Calculated properties

CuPS3 (space group P42/mnm) (+1.2% uniaxial strain along [001]) was studied in PBEsol+U, where its calculated band gap equals 1.33 eV. Experimentally, unstrained CuPS3 (P42/mnm) has a band gap of 2.2 eV (298 K, UV-vis diffuse reflectance).
Au₄In₇Cu intermetallic (space group P-43m) was studied in DFT-HSE06, where its calculated band gap equals 0.00 eV.